Simulation summary

Q: What does DFT-PBEsol give for MgBeO₂ (space group I4̄2d)?
A: The theoretical band gap is 4.62 eV.

Task: estimate the DFT-PBEsol result for GeSi5 (space group P-3m1) (+1% uniaxial strain along [0001]).
Answer: volume 20.7 Å³/atom

Q: What does DFT-r2SCAN give for MnRuSi (space group Cm) (on the lattice of MnFeSi)?
A: The theoretical band gap is 0.00 eV.

Task: estimate the DFT-r2SCAN result for AuCs₃Ge₄ (space group Pmmn).
Answer: lattice constant a 7.255 Å, lattice constant b 13.16 Å, lattice constant c 6.160 Å, density 5.006 g/cm³ and mean distance to the nearest neighbour 2.968 Å
In the lab, it shows a = 7.179, b = 12.993, c = 6.122 Å (diffraction, on the paper's own axes).

Q: What does DFT-HSE06 give for Cu2CdGeS4 (space group Aem2)?
A: The energy relative to the I-42m order is 23.42 meV/atom.

Task: estimate the DFT (LDA) result for BiCa₄Se₂Cl (space group I4/mmm).
Answer: shear modulus (Hill average) 29.65 GPa, Young's modulus (Hill average) 73.77 GPa, elastic constant C11 116.2 GPa, elastic constant C12 15.05 GPa and elastic constant C13 16.22 GPa

Q: What does r2SCAN+rVV10 give for ZnHgS2 (space group P21/m)?
A: The hole mass (harmonic mean over directions) is 0.348 m_e.

Q: What does r2SCAN+rVV10+SOC give for UK₂O₄ (space group I4/mmm) (+1% equibiaxial strain in (100))?
A: The energy relative to the unstrained cell is 1.778 meV/atom and the mean in-plane stress, positive in tension is 1.580 GPa.

Task: estimate the HSE06+D3(BJ) result for C₂₂H₂₄Te₄ (space group P1̄) (remark: doubtful: the cell isn't fully relaxed).
Answer: theoretical smallest direct gap 1.638 eV and hole mass (harmonic mean over directions) 3.253 m_e

Q: What does SOGGA11 give for fergusonite TaLuO₄ (space group C2/c) ((001) in-plane biaxial strain of +1%, no out-of-plane cell relaxation)?
A: The hole mass (harmonic mean over directions) is 2.027 m_e.

Q: What does DFT-HSE06 give for Cu₃AgRu₂ (space group Amm2) (+1.5% strain applied along the [001] axis)?
A: The theoretical band gap is 0.00 eV.

Q: What does r2SCANh give for TlY₂RbSe₄ (space group P6̄m2) (-1% equibiaxial strain in (112̄0))?
A: The theoretical band gap is 2.54 eV.

Q: What does DFT-PBEsol give for ordered In₀.₅Ga₀.₅N (space group P3̄m1) (in the InAlN₂ lattice)?
A: The mean distance to the nearest neighbour is 2.058 Å and the mean distance from the Ga site to its 5 nearest neighbours is 2.093 Å.

Task: estimate the MACE-MPA-0 (machine-learned potential) result for NbSrSe₃ (space group Pm3̄m).
Answer: formation energy -1.05 eV/atom

Q: What does AM05 give for Ni₆FeZr (space group P4/mmm)?
A: The density of states within about 0.2 eV of the Fermi level is 0.542 states/eV per atom, the spin polarisation near the Fermi level is -30.56 % and the largest spin moment on one atom is 2.999 μB.

Task: estimate the PET-MAD-S 1.6 (machine-learned potential) result for ZrV₄C₄ (space group I4/m).
Answer: elastic constant C44 94.58 GPa, Poisson's ratio (Hill average) 0.256, longitudinal speed of sound in a polycrystal 7.803 km/s, transverse speed of sound in a polycrystal 4.467 km/s and elastic Debye temperature 670.9 K

Q: What does DSH give for ZnYAsO (space group P4/nmm)?
A: The theoretical band gap is 1.88 eV.
Experimentally, ZnYAsO (P4/nmm) has a band gap of 1.9 eV (optical).

Task: estimate the HSE06+D3(BJ) result for ZrHf₂Se₄Te₂ (space group Cm) (at a pressure of 6 GPa).
Answer: density of states within about 0.2 eV of the Fermi level 0.074 states/eV per atom

Q: What does DFT-PBEsol give for CuS (space group P63mc)?
A: The theoretical band gap is 0.00 eV.

Task: estimate the AM05 result for CoSiPt₄ (space group Cmmm) (remark: doubtful: it includes the strain energy of another functional's geometry).
Answer: formation energy -0.35 eV/atom

Task: estimate the DFT-PBEsol result for Co₃FeN (space group Pm3̄m) (-1.2% strain applied along the [110] axis).
Answer: density 8.222 g/cm³, mean distance to the nearest neighbour 1.986 Å, shortest distance from N to its first shell of neighbours 1.836 Å, longest distance from N to its first shell of neighbours 1.847 Å and mean transverse strain 0.371 %

Task: estimate the mBEEF result for SrPbPBr (space group R3m) (ε = +1.5% along [11̄00], all other strain components zero).
Answer: mean electron effective mass 0.31 m_e

Task: estimate the DFT (LDA) result for C₆Br₈O₄ (space group P1̄) (at a pressure of 3 GPa).
Answer: volume 16.3 Å³/atom

Task: estimate the DFT-r2SCAN result for Ti₂Al₂BaO₈ (space group P3̄).
Answer: hole mass (harmonic mean over directions) 3.819 m_e, shear modulus (Hill average) 29.05 GPa, Young's modulus (Hill average) 77.51 GPa, elastic constant C11 133.6 GPa and elastic constant C12 64.84 GPa